Crystal & Space group & Case & lab value & Method & Remark & Largest atomic spin magnetic moment [μ_B] \\
\hline
SrHfO3 & Cmcm & Ir substituting for Sr (4-fold site), 1 in 8 & - & HSE06 & doubtful: two programs disagree under PBEsol & 2.110 \\
V$_4$MgS$_8$(001) slab & F$\bar{4}$3m & 4.9 Å film & - & r2SCAN & - & 1.457 \\
Al$_2$Ga$_4$N$_5$P & Cm & neutral Ga monovacancy (site 3 of 4), 36-atom cell & - & AM05 & - & 0.326 \\
IrLi$_3$O$_4$ & P$\bar{1}$ & - & - & r2SCAN & - & 0.908 \\
CrCs$_4$Te$_4$(110) slab & I$\bar{4}$2m & 10.6 Å film & - & HSE06 & - & 3.083 \\
MgCoO3 & R-3 & (0001) surface, 4.5 Å film & - & HSE03 & - & 1.016 \\
Sb$_2$Te$_5$ & - & neutral Sb-on-Te antisite (4-fold site) in a sheet, 35-atom cell & - & PBEsol & - & 0.099 \\
IrCs$_2$OCl$_5$(001) slab & Cmcm & 12.9 Å film & - & LDA & - & 0.946 \\
CrSi2 & Fddd & (010) surface, 9.5 Å film & - & SCAN+rVV10 & doubtful & 1.993 \\
double perovskite CoFeLa$_2$O$_6$(11$\bar{2}$0) slab & R$\bar{3}$ & 5.4 Å film & - & AM05 & - & 3.293 \\
Ga15Al9Se12PS11 & P31m & - & - & PBEsol+D3(BJ) & doubtful & 0.017 \\
MnCsF$_4$ & P4/n & - & ordered moment = 4 μB (for Mn, 2.2 K, neutron powder diffraction) & PBEsol & - & 3.329 \\